First-principles data

Crystal	Space group	Case	measured	Theory	Remark	Result
Cu5InF8	I-4	-	-	hybrid DFT (HSE06)	doubtful	calculated direct band gap 1.858 eV
ordered Sc0.5In0.5N	R3m, No. 160	-	-	DFT (PBEsol)	-	calculated direct band gap 0.974 eV
Ga4SrSe7	C2/c, No. 15	-	-	r2SCAN+D4	-	calculated direct band gap 1.355 eV
ordered In0.2Sc0.2Al0.6N	R3m, No. 160	+2.4% axial strain along [0001] at fixed cross-section	-	DFT (PBEsol)	-	calculated direct band gap 1.347 eV
ordered Ga0.5Al0.5P0.5Sb0.5	Pmm2, No. 25	-	-	hybrid DFT (HSE06)	-	calculated direct band gap 1.068 eV
ZnSnS2	R3m, No. 160	+1.5% biaxial strain parallel to (0001)	-	hybrid DFT (HSE06)	-	calculated direct band gap 1.641 eV
ferroelectric NbLiO3	R3c, No. 161	under uniaxial strain of +2.4% in the [0001] direction	unstrained NbLiO3 (R3c): smallest direct gap = 4.12 eV (optical absorption)	DD-r2SCANH	-	calculated direct band gap 5.792 eV
AlSc6N7	Immm, No. 71	+1.6% biaxial strain parallel to (001)	-	DFT (PBEsol)	doubtful: the gap is so narrow that the bands may be crossed or inverted	calculated direct band gap 0.445 eV
Zn3BeS3Se	R3m, No. 160	-	-	DD-RSH-CAM	-	calculated direct band gap 4.066 eV
InCuSiTe4	I-4, No. 82	-	-	hybrid DFT (HSE06)	-	calculated direct band gap 1.933 eV; directionally averaged hole effective mass (harmonic mean) 0.297 m_e
ordered MgSe0.25Te0.75	R3m, No. 160	under biaxial strain of -2.4% in the (0001) plane, other dimensions fixed	-	GW (G₀W₀@r2SCAN)	-	calculated direct band gap 3.567 eV
MgV2S6	C2/m	-1.5% biaxial strain in the (001) plane	-	hybrid DFT (HSE06)	-	calculated direct band gap 1.591 eV
zinc blende ZnS	-	+1.6% biaxial strain parallel to (110)	unstrained ZnS (β, F-43m): band gap = 3.66 eV	hybrid DFT (HSE06)	-	calculated direct band gap 3.115 eV; strain energy 3.993 meV/atom; avg. in-plane stress (+ = tension) 2.220 GPa
AlGaBP3	P3m1, No. 156	at 8 GPa	-	DFT (PBEsol)	-	calculated direct band gap 1.258 eV
half-Heusler IrTaGe	-	+1% biaxial strain parallel to (110)	-	HISS	-	calculated direct band gap 2.753 eV
ordered SnPbSTe0.5Se0.5	Pm, No. 6	under uniaxial strain of +1.2% in the [100] direction	-	GW (G₀W₀@PBEsol)	-	calculated direct band gap 1.287 eV
ordered CdSe0.5Te0.5	P3m1, No. 156	-	-	PBE0+SOC	-	calculated direct band gap 1.393 eV
ordered In0.75Ga0.25Se0.75S0.25	R3m, No. 160	[1-100], [0001] shear strain component = +3%	-	HSE06+D3(BJ)	-	calculated direct band gap 1.240 eV; strain energy 0.866 meV/atom; shear stress τ 0.329 GPa
Sr2TaNbO7	Cm	-4.5% biaxial strain in the (001) plane	-	B1WC	-	calculated direct band gap 5.789 eV
Al4BNP4	R3m, No. 160	-	-	TM	-	calculated direct band gap 0.639 eV
TaInF6	R-3m, No. 166	-	-	GW (G₀W₀@HSE06)	-	calculated direct band gap 7.914 eV
t-NbLaO4	-	+3% axial strain along [001] at fixed cross-section	unstrained NbLaO4 (monoclinic fergusonite, C2/c): band gap = 4.35 eV (powder, UV-vis diffuse reflectance)	GW (G₀W₀@HSE06)	-	calculated direct band gap 6.583 eV
Al2SiTe	I-42d, No. 122	[001], [100] shear strain component = +1.5%	-	PBEsol+D3(BJ)	-	calculated direct band gap 0.969 eV
MgRbCl3	Pm-3m, No. 221	-	-	DFT (PBEsol)	-	calculated direct band gap 4.676 eV